Calculated properties

In experiments on SiO2 (P42/mnm), the optical gap is 8.75 eV (single crystal, 290 K, optical absorption threshold). GLLB-SC gives β-cristobalite SiO2 (I-42d, tetragonal) a computed E_g (direct) of 10.20 eV.
As measured, PtSn (P63/mmc) at ambient pressure has a volume of 19.81 Å³/atom (diffraction). LAK predicts that NiAs-type PtSn (under 2 GPa pressure) has an average volume per atom of 20.8 Å3/atom.
PBEsol+D3(BJ) gives Be4SeS3 (P-43m, cubic) (remark: doubtful: it includes the strain energy of another functional's geometry) an energy relative to the composition-weighted average of BeSe and BeS in their F-43m forms of 9.808 meV atom⁻¹.
PBEsol predicts that K2PtBr4 (P4/mmm, tetragonal) has an average volume per atom of 33.1 Å3/atom.
PBEsol predicts that Al2ScInN4 (P4mm, tetragonal) has an average volume per atom of 10.3 Å3/atom.
In experiments on CdTe (F-43m), the volume is 34.01 Å³/atom (diffraction). bond-order (force field) gives zinc-blende CdTe (F-43m) an average volume per atom of 34.1 Å3/atom.
PBE predicts that NaLi3 (Fm-3m, cubic) has a density of states N(E) averaged over approximately E_F ± 0.4 eV of 0.483 states/eV per atom, a shear modulus (VRH average) of 3.85 GPa, a Young's modulus (Voigt–Reuss–Hill average) of 10.43 GPa, a frequency of the highest optical mode at Γ in the computed cell of 270.2 1/cm, an enthalpy of mixing ΔH_mix with respect to pure Im-3m lithium and Im-3m sodium of 46.25 meV atom⁻¹ and an isotropic Poisson ratio (VRH) of 0.354.
LDA gives KLi2Sb (Fm-3m, cubic) a harmonic mean of the directional hole effective masses of 0.221 mₑ.